DFT results

Compound & Symmetry & System & Theory & Remark & Result & experiment \\
\hline
BaCu2GaSe4 & I-42m & - & PBEsol & - & D(E) averaged from about 0.4 eV below to about 0.4 eV above E_F 0.379 states/eV per atom & - \\
triclinic Ni3AuSn2Sb & P1, #1 & - & r2SCAN & - & D(E) averaged from about 0.4 eV below to about 0.4 eV above E_F 0.465 states/eV per atom & - \\
Co2B & I4/mcm & - & LDA & - & D(E) averaged from about 0.4 eV below to about 0.4 eV above E_F 1.114 states/eV per atom; spin polarization near the Fermi level -40.44 %; max. atomic spin moment m_s 0.786 μ_B & ordered moment = 0.764 μB (for Co, saturation magnetization) \\
trigonal Ti8C3P2N3 & P-3m1, #164 & arsenic-on-phosphorus substitution, 12.5% As substitution & PBEsol & - & D(E) averaged from about 0.4 eV below to about 0.4 eV above E_F 0.348 states/eV per atom & - \\
tetragonal Ti2Mo2Rh & I4/mmm, #139 & hafnium-on-molybdenum substitution, site fraction 1/10 & r2SCAN & - & D(E) averaged from about 0.4 eV below to about 0.4 eV above E_F 0.562 states/eV per atom & - \\
TiAu2Sn & P4/mmm & neutral Au vacancy, 32-atom cell & SOGGA11 & - & D(E) averaged from about 0.4 eV below to about 0.4 eV above E_F 0.731 states/eV per atom & - \\
tetragonal LaNiGe & P4/nmm, #129 & - & vdW-DF-C09 & - & D(E) averaged from about 0.4 eV below to about 0.4 eV above E_F 0.841 states/eV per atom & - \\
cubic Mo6IrCu & Pm-3, #200 & platinum-on-copper substitution, site fraction 1/4 & HSE06 & - & D(E) averaged from about 0.4 eV below to about 0.4 eV above E_F 0.792 states/eV per atom & - \\
tetragonal Zr2Si2TeSe & P4mm, #99 & germanium-on-silicon substitution, site fraction 1/8 & PBEsol & - & D(E) averaged from about 0.4 eV below to about 0.4 eV above E_F 0.167 states/eV per atom & - \\
tetragonal Tl2CuNiF6 & P4/mmm, #123 & - & HSE06 & not the ground state & D(E) averaged from about 0.4 eV below to about 0.4 eV above E_F 0.000 states/eV per atom; max. atomic spin moment m_s 1.819 μ_B & - \\
tetragonal Ca2ZnGa7 & P-4m2, #115 & neutral interstitial carbon atom, supercell of 30 atoms & PBEsol & - & D(E) averaged from about 0.4 eV below to about 0.4 eV above E_F 0.263 states/eV per atom & - \\
orthorhombic CoNiSi & Pnma, #62 & - & HSE06 & - & D(E) averaged from about 0.4 eV below to about 0.4 eV above E_F 0.530 states/eV per atom & - \\